{"formula": "villiaumite (NaF)", "case": "under biaxial strain of +1% in the (001) plane", "xc": "MACE-MPA-0 (machine-learned potential)", "volume per atom [Å^3/atom]": 13.5, "measured": "unstrained NaF (Fm-3m): volume = 12.49 Å³/atom (341 K, diffraction)"}
{"formula": "Ce3ZrO8", "sg": "C2/m", "case": "-0.75% biaxial strain in the (100) plane", "xc": "DFT (PBEsol)", "maximum first-shell bond length around oxygen [Å]": 2.753, "strain perpendicular to the (100) plane [%]": 0.873}
{"formula": "ordered CuS0.5Se0.5", "sg": "P3m1", "case": "under biaxial strain of -1.5% in the (0001) plane", "xc": "vdW-DF2", "density of states within about 0.4 eV of the Fermi energy [states/eV per atom]": 0.299}
{"formula": "Sc5AlN6", "sg": "C2/m", "case": "under uniaxial strain of +0.5% in the [100] direction", "xc": "DFT (PBE)", "strain energy [meV per atom]": 0.312, "uniaxial stress σ (positive in tension) [GPa]": 1.735}
{"formula": "Sc3RuIr2P3", "sg": "Amm2", "case": "under biaxial strain of +2% in the (010) plane", "xc": "DFT (PBEsol)", "density of states within about 0.2 eV of the Fermi energy [states/eV per atom]": 0.509, "strain energy [meV per atom]": 12.99, "average of the two in-plane principal stresses (tension taken as positive) [GPa]": 6.994}
{"formula": "face-centered cubic W", "xc": "DFT (PBEsol)", "volume per atom [Å^3/atom]": 15.8, "measured": "W (Im-3m): volume = 15.85 Å³/atom (298 K, diffraction)"}
{"formula": "ordered Sc0.5In0.5N", "sg": "P4/nmm", "xc": "PET-MAD-S 1.6 (machine-learned potential)", "volume per atom [Å^3/atom]": 11.9}
{"formula": "GeSi3C3Sn", "sg": "P3m1", "xc": "DFT (PBEsol)", "volume per atom [Å^3/atom]": 14.0}
{"formula": "FeCoPdNi", "sg": "Pmmm", "case": "under uniaxial strain of -3% in the [100] direction", "xc": "DFT (PBEsol)", "volume per atom [Å^3/atom]": 11.7}
{"formula": "HfZr2TiO8", "sg": "C2/m", "xc": "MACE-MPA-0 (machine-learned potential)", "E_f [eV atom⁻¹]": -3.44}
{"formula": "rhombohedral Bi", "sg": "R-3m", "case": "+0.75% biaxial strain in the (0001) plane", "xc": "DFT (PBEsol)", "lattice parameter a [Å]": 4.558, "c-axis lattice parameter [Å]": 11.53, "D_calc [g/cc]": 10.04, "mean distance to the closest neighbouring atom [Å]": 3.086, "shortest Bi–neighbor distance in the first coordination shell [Å]": 3.086, "maximum first-shell bond length around bismuth [Å]": 3.449, "measured": "unstrained Bi (hex, R-3m): a = 4.546, c = 11.86 Å; unstrained Bi (α, R-3m): density = 9790 kg/m³ (293 K)"}
{"formula": "Ta2C", "sg": "P-31m", "xc": "DFT (r2SCAN)", "remark": "doubtful: it includes the strain energy of another functional's geometry", "E_f [eV atom⁻¹]": -0.66, "measured": "Ta2C (P-3m1): formation enthalpy = -48.5 kcal/mol (298 K)"}